DFT results

PtSn$_2$S$_5$Se, 2D slab; DFT (PBE) (remark: doubtful); hole mass (harmonic mean over directions) 2.863 m_e
aleksite (Bi$_2$PbS$_2$Te$_2$); DFT-LDA; energy of formation -0.45 eV/atom
monoclinic Mg$_5$CdO$_6$ (magnesium cadmium oxide) in No. 12, +1.5% biaxial strain in (001), no Poisson relaxation; HSE06@PBE; computed band gap 4.33 eV
Sn3GeO8 in Cmmm; DFT (PBE); volume 11.9 Å³/atom
SiC3 in Pmm2; PBE+D3(BJ); volume 11.6 Å³/atom
2H-NbS$_2$, 8 GPa; GFN1-xTB (tight binding) (remark: without LO-TO splitting); top optical phonon 400 cm-1; vs experiment: NbS2 (3-layer polytype, R3m) at ambient pressure: highest zone-centre phonon = 450 cm⁻¹ (Raman spectroscopy)
WMoS$_4$ (tungsten molybdenum sulfide), 2D slab, under an in-plane biaxial strain of +0.5%; HSE06@PBE; computed smallest direct gap 2.209 eV
monoclinic RuTa$_3$O$_8$ (ruthenium tantalum oxide) in No. 8, 6 GPa; PET-OMat-S (machine-learned potential); volume 13.0 Å³/atom
monoclinic ZnTeO$_4$ in No. 13; DFT (PBE) (remark: doubtful); hole mass (harmonic mean over directions) 1.784 m_e
trigonal MgZn$_3$S$_4$ (magnesium zinc sulfide) in No. 156; DFT (PBE) (remark: doubtful; without LO-TO splitting); top optical phonon 380 cm-1
SnTe (tin telluride), 2D slab; revPBE (remark: without LO-TO splitting); top optical phonon 153 cm-1
orthorhombic LuAlO$_3$ (lutetium aluminum oxide) in No. 74, sheared by +3% between the [100] and [010] axes; r2SCAN meta-GGA; mean distance to the nearest neighbour 1.942 Å; shortest distance from O to its first shell of neighbours 1.868 Å; longest distance from O to its first shell of neighbours 1.919 Å
hexagonal HfRhGe (hafnium rhodium germanide) in No. 189, 2 GPa; r2SCAN meta-GGA; lattice constant a 6.547 Å; lattice constant c 3.901 Å; density 12.18 g/cm³; mean distance to the nearest neighbour 2.595 Å; shortest distance from Ge to its first shell of neighbours 2.508 Å; longest distance from Ge to its first shell of neighbours 2.787 Å; vs experiment: HfRhGe (P-62m) at ambient pressure: a = 6.591, c = 3.882 Å (X-ray powder diffraction)
hexagonal Fe-Co-Ni compound FeCo$_2$Ni in No. 187; LAK; density of states within about 0.2 eV of the Fermi level 0.674 states/eV per atom; mean Fermi velocity 3.585 10⁵ m/s; spin polarisation near the Fermi level -66.85 %; largest spin moment on one atom 2.793 μB
trigonal Ga$_3$AlN$_4$ (gallium aluminum nitride) in No. 156, +3% biaxial strain in (0001), no Poisson relaxation; PET-MAD-S 1.6 (machine-learned potential); energy relative to the unstrained cell 28.51 meV/atom; mean in-plane stress, positive in tension 12.87 GPa
Ag2HN in R3m; DFT (PBE); lowest optical phonon at the zone centre (negative if imaginary) -417.0 cm⁻¹
cubic Mg$_3$ZnO$_4$ (magnesium zinc oxide) in No. 221, 15 GPa; DFT (PBEsol); volume 8.8 Å³/atom
MoFeNi2P2 in Amm2, -2% biaxial strain in the (001) plane; DFT (PBEsol); lattice constant a 7.093 Å; lattice constant b 9.712 Å; lattice constant c 5.835 Å; density 8.207 g/cm³; mean distance to the nearest neighbour 2.232 Å; shortest distance from Fe to its first shell of neighbours 2.277 Å
calcite-type GaBO3 in R-3c, -3% biaxial strain in the (0001) plane; DFT (PBE); lattice constant a 4.493 Å; lattice constant c 14.77 Å; density 4.957 g/cm³; mean distance to the nearest neighbour 1.496 Å; shortest distance from B to its first shell of neighbours 1.373 Å; longest distance from B to its first shell of neighbours 1.373 Å; vs experiment: unstrained GaBO3 (R-3c): a = 4.571, c = 14.192 Å (single crystal, 293 K, single-crystal X-ray diffraction)
trigonal Te, -4.5% axial strain in the [1$\bar{1}$00] direction; PBEsol+D4; volume 30.3 Å³/atom; vs experiment: unstrained Te (P3121): volume = 34.00 Å³/atom (diffraction)
trigonal MoNb$_2$N$_3$ (molybdenum niobium nitride) in No. 164; DFT (PBE) (remark: doubtful: it includes the strain energy of another functional's geometry); energy of formation -0.71 eV/atom
cubic BaPbTi$_2$O$_6$ (barium lead titanium oxide) in No. 225; B3LYP; computed band gap 3.42 eV
orthorhombic InAuClBr in No. 38, keeping the AgInClBr lattice; rev-vdW-DF2; mean Fermi velocity 4.769 10⁵ m/s
Ba2SnTiO6 in P4/mmm, +3% uniaxial strain along [100]; DFT (PBE); energy relative to the unstrained cell 7.305 meV/atom; uniaxial stress, positive in tension 5.569 GPa
trigonal Mg$_2$ZnO$_3$ (magnesium zinc oxide) in No. 164, under biaxial strain of +2.4% in the (0001) plane; r2SCAN meta-GGA; volume 9.8 Å³/atom
MnCo2NiB2 in Cm; DFT (PBE) (remark: doubtful: it includes the strain energy of another functional's geometry); energy of formation -0.24 eV/atom
cubic Rb$_2$AgInBr$_6$ (rubidium silver indium bromide) in No. 225, under biaxial strain of -2.4% in the (001) plane; PET-OMat-S (machine-learned potential); energy relative to the unstrained cell 5.292 meV/atom; mean in-plane stress, positive in tension -1.102 GPa
orthorhombic BiPS$_4$ in No. 63; DFT (PBEsol); energy of formation -0.25 eV/atom
trigonal CoZnO$_2$ (cobalt zinc oxide) in No. 156; rigid-ion Morse (force field); shear modulus (Hill average) 36.15 GPa; Young's modulus (Hill average) 99.44 GPa; elastic constant C11 190.8 GPa; elastic constant C12 123.3 GPa; elastic constant C13 107.5 GPa; elastic constant C33 154.2 GPa
tetragonal W-Al compound WAl$_3$ in No. 139; PET-OMat-S (machine-learned potential); energy of formation -0.13 eV/atom
trigonal TiPtSe$_4$ (titanium platinum selenide) in No. 164, under biaxial strain of -2% in the (0001) plane; rev-vdW-DF2; density of states within about 0.2 eV of the Fermi level 0.284 states/eV per atom; energy relative to the unstrained cell 7.611 meV/atom; mean in-plane stress, positive in tension -2.806 GPa
rhombohedral InB$_4$As$_5$ in No. 160; GFN1-xTB (tight binding); density of states within about 0.2 eV of the Fermi level 0.202 states/eV per atom